{"formula": "rock-salt holmium monotelluride", "sg": "Fm-3m", "xc": "r2SCAN", "incompressibility [GPa]": 71}
{"formula": "MgNi3Be2", "sg": "P6/mmm", "xc": "r2SCAN", "magnetic moment per atom [μB/atom]": 0.0}
{"formula": "CaNiO3", "sg": "Pnma", "xc": "r2SCAN", "calculated minimum vertical gap between the valence and conduction bands [eV]": 1.79}
{"formula": "WNiP2", "sg": "P63/mmc", "xc": "r2SCAN", "mean atomic volume [Å³/atom]": 13}
{"formula": "MgPb5", "sg": "P63/mmc", "xc": "r2SCAN", "E_form [eV/atom]": 0.1}
{"formula": "Na4Al3Ti3O12Cl", "sg": "P1", "xc": "r2SCAN", "magnetic moment per atom [μB/atom]": 0.0}
{"formula": "HeNiO2", "sg": "R-3m", "xc": "r²SCAN+rVV10", "mean atomic volume [Å³/atom]": 11}
{"formula": "Pd3H2", "sg": "P-3m1", "case": "element: H", "xc": "r2SCAN", "energy relative to competing phases after complete removal of hydrogen [meV atom⁻¹]": 1}
{"formula": "Na3AgS2", "sg": "R-3c", "xc": "r2SCAN", "magnetic moment per atom [μB/atom]": 0.0}
{"formula": "manganese(III) fluoride", "sg": "R-3", "xc": "HSE06", "band gap narrowing due to parallel spin alignment (HSE06) [eV]": -0.08, "HSE06 band gap in the ferromagnetic state [eV]": 1.07}
{"formula": "Mg7Pd", "sg": "P21/m", "xc": "r2SCAN", "E_form [eV/atom]": -0.2}
{"formula": "KAu3Tl2As2", "sg": "R-3m", "xc": "r²SCAN+rVV10", "elastic shear modulus [GPa]": 6.2, "elastic modulus (E) [GPa]": 17.5}
{"formula": "K5CuSb2", "sg": "R-3m", "xc": "r²SCAN+rVV10", "elastic shear modulus [GPa]": 6, "elastic modulus (E) [GPa]": 16}
{"formula": "ScCrS3", "sg": "R-3", "xc": "r²SCAN+rVV10", "magnetic moment per atom [μB/atom]": 0.6}
{"formula": "Rh2Sb", "sg": "Fm-3m", "xc": "r2SCAN", "mean atomic volume [Å³/atom]": 18, "experiment": "Rh2Sb (Pnma): volume 15.89 Å³/atom (diffraction)"}
{"formula": "Na2WTcO6", "sg": "P21/c", "xc": "r²SCAN+rVV10", "magnetic moment per atom [μB/atom]": 0.0}
{"formula": "Hf3Nb2N6", "sg": "P4/mmm", "xc": "r2SCAN", "crystallographic density D_x [g/cm³]": 10.23, "E_compound − E_competing phases [meV atom⁻¹]": 179, "DOS at E_F [per eV per atom]": 0.32}
{"formula": "KTl", "sg": "Fd-3m", "xc": "r2SCAN", "magnetic moment per atom [μB/atom]": 0.0}
{"formula": "Eu2HF3", "sg": "P-62m", "xc": "r2SCAN", "crystallographic density D_x [g/cm³]": 6.86, "E_compound − E_competing phases [meV atom⁻¹]": 18, "cohesive energy E_c [eV/atom]": 4.78}
{"formula": "KCuF4", "sg": "Cmcm", "xc": "r2SCAN", "E_form [eV/atom]": -2.2}
{"formula": "RbAuSe", "sg": "Cmme", "xc": "r²SCAN+rVV10", "E_form [eV/atom]": -0.7}
{"formula": "thallium hafnium chloride", "sg": "Fm-3m", "xc": "a fit to the RPA's screening (on r²SCAN's bands)", "screening wave vector [Å⁻¹]": 1.25}
{"formula": "FeTiSiO5", "sg": "Cc", "xc": "r²SCAN+U", "mean atomic volume [Å³/atom]": 11}
{"formula": "CaLuRu2B4", "sg": "Pmc21", "xc": "r2SCAN", "E_form [eV/atom]": -0.5}